DFT results

PBE+D3(BJ) gives 1T-SnSe2 [P-3m1] a volume per atom of 25.6 Å³/atom. Experimentally, it has a volume of 25.73 Å³/atom (diffraction).
PBEsol gives monoclinic Ge1 Mg2 N4 Si1 [Pc] a shear modulus (VRH average) of 93.67 GPa, a VRH-averaged elastic modulus E of 237.0 GPa and a Poisson's ratio (Voigt–Reuss–Hill average) of 0.265.